Simulation summary

Calculations on trigonal MoMnGaC [P-3m1, #164] with r²SCAN yield a K$_{0}$ of 171 GPa.

Calculations on hexagonal YbRu$_{3}$B$_{2}$ [P6/mmm, #191] with r2SCAN-L yield an average volume per atom of 13.1 Å³ per atom. Experimentally, YbRu3B2 (P6/mmm) has a volume of 12.89 Å³/atom (diffraction).

With N12, we obtain for tetragonal YCrRh$_{6}$ [P4/mmm, #123] (remark: doubtful: it includes the strain energy of another functional's geometry) a formation enthalpy of -0.27 eV per atom.

Calculations on tetragonal Zr$_{2}$N$_{2}$O [I4/mmm, #139] (+2% equibiaxial strain in (100)) with evGW0@r2SCAN yield a calculated minimum direct band gap of 3.143 eV.

With PBEsol+DMFT, we obtain for RbCrTeO6 [P312] (at 15 GPa) a highest long-lived on-site d-electron moment in the paramagnetic (PM) phase of 1.006 μ_B, a largest equal-time local magnetic moment of any d shell of 1.825 μ_B and a mass enhancement factor of 4.209.

Calculations on KNaBi2Ti4O12 [Amm2] with SevenNet-0 (machine-learned potential) yield an average volume per atom of 13.8 Å³ per atom.

With r²SCAN, we obtain for tetragonal NbTaGe [P4/nmm, #129] an average volume per atom of 17.2 Å³ per atom.

Calculations on Mn3Ge [Pm-3m] (spins parallel) with r2SCAN+SOC yield a mean density of states in a window of roughly ±0.2 eV centred on E$_{F}$ of 0.878 states/eV per atom, a largest atomic spin magnetic moment of 2.400 μ_B and a maximum on-site orbital magnetic moment (absolute value) of 0.010 μ_B. Measurements on Mn3Ge (P63/mmc) find an ordered moment of 2.5 μB (for Mn, roughly, at 100 K, by neutron diffraction, on a powder).

Calculations on cubic Pu$_{4}$SeS$_{3}$ [Pm-3m, #221] (+1.6% equibiaxial strain in (001)) with SCAN+rVV10 yield a calculated bandgap energy of 0.00 eV.

With r²SCAN, we obtain for rhombohedral Sc$_{2}$MoS [R-3m, #166] a formation enthalpy of -0.76 eV per atom.

Calculations on Cd2Hg2STe3 [R3m] with Stillinger-Weber (force field) yield a G$_{VRH}$ of 19.12 GPa, a Hill Young's modulus E$_{H}$ of 50.54 GPa, an elastic constant C$_{11}$ of 76.06 GPa, an elastic constant C$_{12}$ of 35.70 GPa, an elastic constant C$_{13}$ of 31.31 GPa and an elastic constant C$_{33}$ of 77.03 GPa.

Calculations on hexagonal BaRh$_{3}$Pb$_{2}$ [P6/mmm, #191] (at the lattice parameters of BaRh$_{3}$Sn$_{2}$) with AM05 yield a mean density of states in a window of roughly ±0.2 eV centred on E$_{F}$ of 0.356 states/eV per atom.

Calculations on Li2HgSiSSe3 [Cm] (Cm order with 67% unlike pairs) with HSE06 yield an average volume per atom of 23.1 Å³ per atom.

With B3PW91, we obtain for tetragonal MgAu$_{2}$F$_{8}$ [I422, #97] a reflectivity at 589 nm of 6.327 %, a refractive index n (λ = 589 nm) of 1.672, an extinction coefficient κ (λ = 589 nm) of 0.000, a refractive index n (λ = 193 nm) of 2.139 and an extinction coefficient κ (λ = 193 nm) of 0.240.

With MACE-MPA-0 (machine-learned potential), we obtain for tetragonal HfFe$_{2}$In [P4/mmm, #123] a formation enthalpy of -0.03 eV per atom.

With PBEsol, we obtain for orthorhombic NbCo$_{5}$PtAl [Amm2, #38] a formation enthalpy of -0.23 eV per atom.

With r²SCAN, we obtain for Cs2WF5 [P4/mmm] (remark: doubtful: a missing or small moment may come from starting with too little spin, or none) a formation enthalpy of -2.48 eV per atom.

With r²SCAN, we obtain for Cr2MoCo5 [Cmmm] an a-axis length of 7.079 angstrom, a cell parameter along the b axis of 7.143 angstrom, a unit-cell parameter c of 3.471 angstrom, a ρ$_{calc}$ of 9.358 g/cm³ and a mean nearest-neighbour (NN) spacing of 2.424 angstrom.

Calculations on Hf2MoCd [P4/mmm] (on the lattice of Hf2MoIn) with HSE06 yield a calculated bandgap energy of 0.00 eV.

With PET-OMat-S (machine-learned potential), we obtain for rhombohedral TiMo$_{2}$Ni [R-3m, #166] a formation enthalpy of 0.21 eV per atom.

Calculations on monoclinic Cd$_{2}$Hg$_{2}$SeTe$_{3}$ [Cm, #8] with Stillinger-Weber (force field) yield an average volume per atom of 32.3 Å³ per atom.

Calculations on cubic Ta$_{3}$Ni [Pm-3n, #223] with LAK (remark: doubtful: the average over energy may be far from the value at the Fermi level itself, and can even change the other way) yield a mean density of states in a window of roughly ±0.2 eV centred on E$_{F}$ of 0.928 states/eV per atom.

With HSE06+D3(BJ), we obtain for trigonal HfZr$_{3}$Se$_{6}$Te$_{2}$ [P3m1, #156] (remark: doubtful: it includes the strain energy of another functional's geometry) a formation enthalpy of -1.40 eV per atom.

With PET-MAD-S 1.6 (machine-learned potential), we obtain for hexagonal NbAuIn [P6$_{3}$/mmc, #194] a K$_{0}$ of 155 GPa.

With PBEsol, we obtain for NpSi [P21/m] (+3% biaxial strain in the (100) plane) (remark: doubtful: this method may have relaxed the cell to another structure than the given one) a longest Np–neighbour distance in the first coordination sphere of 3.070 angstrom.

With HSE06, we obtain for monoclinic LiNaBi$_{2}$S$_{4}$ [P2/m, #10] (at the lattice parameters of LiNaBi$_{2}$Se$_{4}$) a calculated minimum direct band gap of 2.231 eV.

Calculations on trigonal Ti$_{3}$Co$_{4}$Ag [P3m1, #156] with rMS-RPBEl yield a calculated bandgap energy of 0.00 eV.

Calculations on In4AlAs5 [Cm] (+1.5% biaxial strain in the (100) plane) with HSE06 yield an average volume per atom of 27.7 Å³ per atom.

Calculations on tetragonal MgNiO$_{2}$ [P4/mmm, #123] with rev-vdW-DF2 yield a magnetization M of 0.09 μ_B/atom.

With LDA, we obtain for orthorhombic ZrTiTa$_{2}$N$_{4}$ [Pmm2, #25] (+2% (001) biaxial strain, out-of-plane dimension fixed) a calculated bandgap energy of 0.00 eV.

With revTPSS, we obtain for trigonal Ni$_{7}$PtSn$_{8}$ [P-3m1, #164] a mean density of states in a window of roughly ±0.4 eV centred on E$_{F}$ of 0.460 states/eV per atom.

With r²SCAN, we obtain for SrLaNaSTe2 [Cmcm] an average volume per atom of 31.2 Å³ per atom.